- m-hafnium oxide: PBEsol bulk modulus 203 GPa [experimental value: bulk modulus 195 GPa (X-ray diffraction under pressure)]
- wurtzite zinc selenide (P6$_3$mc, #186): Stillinger-Weber (force field) shear modulus (Hill average) 27.07 GPa, Young's modulus (Hill average) 71.00 GPa, elastic constant C11 100.5 GPa, elastic constant C12 45.31 GPa, elastic constant C13 42.40 GPa, elastic constant C33 103.2 GPa [experimental value: ZnSe (F-43m): shear modulus 29.1 GPa; ZnSe (cubic, F-43m): Young's modulus 67.2 GPa]
- ordered In$_{0.5}$Ga$_{0.5}$N (P-4m2, #115), (110) in-plane biaxial strain of +1%: GFN1-xTB (tight binding) volume 15.0 Å³ per atom
- zinc oxide (ZnO) (F-43m, #216): PBEsol+D3(BJ) mean electron effective mass 0.10 electron masses [experimental value: ZnO (phase not stated): electron mass 0.24 m_e (single crystal, bare mass, above LO phonon frequency, Faraday effect)]